Simulation summary

boron nitride, freestanding sheet, strained +3% along both in-plane axes
functional: DFT (LDA)
lowest Γ-point phonon frequency excluding acoustic modes (imaginary reported as negative): 832.9 1/cm

tetragonal YCoF6 (space group P42/mcm, #132)
functional: PBE+U
cell parameter a: 4.883 Å
c-axis length: 8.229 Å

monoclinic In8As5Sb3 (space group Cm, #8)
functional: DFT (PBE)
ΔHf: -0.2 eV/atom

tetragonal Ti2Rh5Ni2Al5 (space group P4mm, #99)
functional: DFT (PBEsol)
atomic volume: 13 Å^3/atom

rhombohedral Ga5AlN6 (space group R3, #146)
functional: r2SCAN+rVV10
atomic volume: 11 Å^3/atom

trigonal Ga2NP (space group P3m1, #156), under uniaxial strain of +1.2% in the [0001] direction
functional: DFT (PBEsol)
atomic volume: 16 Å^3/atom

tetragonal yttrium niobate (space group P-4m2, #115), at 8 GPa
functional: DFT (PBE)
remark: doubtful
mh* (harmonic average over directions): 1.374 m_0

monoclinic PtNi3SiGe3 (space group Pm, #6)
functional: DFT (PBE)
DOS within ~0.2 eV of EF: 0.310 states/eV per atom

orthorhombic Sr2SnTiO6 (space group Pmm2, #25)
functional: DFT (r2SCAN)
remark: doubtful: it includes the strain energy of another functional's geometry
ΔHf: -3.0 eV/atom

trigonal InGa3Al2Sb6 (space group P3m1, #156)
functional: DFT (r2SCAN)
ΔHf: -0.2 eV/atom

orthorhombic CoNiSi2 (space group Pmn21, #31), using the PtNiSi2 cell parameters
functional: DFT (r2SCAN)
DOS within ~0.2 eV of EF: 0.317 states/eV per atom

MnTe (space group Fm-3m), spins alternating (001) planes
functional: TPSS
DOS within ~0.4 eV of EF: 0.555 states/eV per atom
maximum local spin moment: 4.030 μB
lab value: MnTe (P63/mmc): ordered moment 4.62 μB (single crystal, for Mn, 2 K, single-crystal neutron diffraction)